First-principles data

Calculations on SnGeS4 (P3m1) with HSE06 yield a computed largest Eg near the Fermi energy of 1.357 eV and a computed E_LUMO − E_HOMO of 1.357 eV.

With LDA, we obtain for B substituting for N (site 2 of 2) in HfWN (P31m) (1 in 9) a substitution energy E_sub of 2.55 eV.

Calculations on the Al_Si defect (site 1 of 2) in 4H-SiC (1/16 substitution) with optB88-vdW (remark: doubtful: it includes the strain energy of another functional's geometry) yield a substitution energy E_sub of 1.33 eV.

With MACE-MPA-0 (machine-learned potential), we obtain for the In_Al× defect (site 2 of 2) in InAl3Sb4 (#25) (32 atoms per supercell, pure elements as reference) a formation energy E_f of 0.14 eV.

Calculations on InAlO3 (C2/m) with PBE yield a lattice parameter along the a axis of 13.03 Å, a unit cell dimension b of 3.194 Å, a unit-cell parameter c of 5.975 Å, a density ρ of 5.166 g/cm3, a mean nearest-neighbor separation of 1.855 Å and an angle between the a and c axes of the conventional cell of 101.2 degrees.

With PBE+D3(BJ), we obtain for the Al_Sn defect in VSnS4 (#10) (1/4 substitution) (remark: not the ground state) a substitution energy E_sub of -1.39 eV.

Calculations on diamond cubic Si (#227) with PBEsol yield a highest Gamma-point phonon wavenumber of the calculated cell of 508.9 1/cm.

Calculations on 3R-MoS2 (#160) with LDA (remark: doubtful: it includes the strain energy of another functional's geometry) yield a heat of formation of -1.11 eV per atom. Measurements on MoS2 (P63/mmc) find a formation enthalpy of -275.7 kJ/mol (298 K).